compound & space group & functional & E$_{f}$ [eV/atom] & lab value \\
\hline
Na$_{2}$Ti$_{3}$O$_{7}$ & No. 11 & vdW-DF3-opt2 & -2.96 & formation enthalpy = -3482 kJ/mol, or -3.007 eV/atom (298 K, Kubaschewski's thermochemical tables) \\
NaAsS$_{2}$ & No. 14 & DFT (r2SCAN) & -0.72 & - \\
RhPb & No. 191 & r2SCAN, corrected for spin-orbit coupling & -0.12 & formation enthalpy = -33 kJ/mol (high-temperature direct synthesis calorimetry) \\
Ba$_{6}$Al$_{4}$(B$_{6}$O$_{13}$)(B$_{6}$O$_{14}$)(BO$_{3}$)$_{2}$ & No. 2 & LAK & -2.94 & - \\
Ni3S4 & Fd-3m & rev-vdW-DF2 & -0.46 & formation enthalpy = -301.2 kJ/mol, or -0.446 eV/atom (298 K) \\
CsCeCdSe3 & Cmcm & optB88-vdW & -1.41 & - \\
TlAgSe$_{2}$ & No. 162 & vdW-DF3-opt2 & 0.11 & - \\
YCl$_{3}$ & No. 12 & RPBE & -2.31 & formation enthalpy = -234.8 kcal/mol (298 K, solution calorimetry) \\
MnAl2O4 spinel & Fd-3m & rVV10 & -2.73 & formation enthalpy = -501.4 kcal/mol, or -3.106 eV/atom (spinel, 298 K) \\
PtSe$_{2}$ & No. 164 & BEEF-vdW & -0.35 & - \\
alpha-P$_{4}$S$_{3}$ & - & PBE+D3 & -0.11 & formation enthalpy = -37 kcal/mol (298 K) \\
hauerite (MnS$_{2}$) & No. 205 & r2SCANh & -0.81 & formation enthalpy = -223.8 kJ/mol (hauerite, 298 K) \\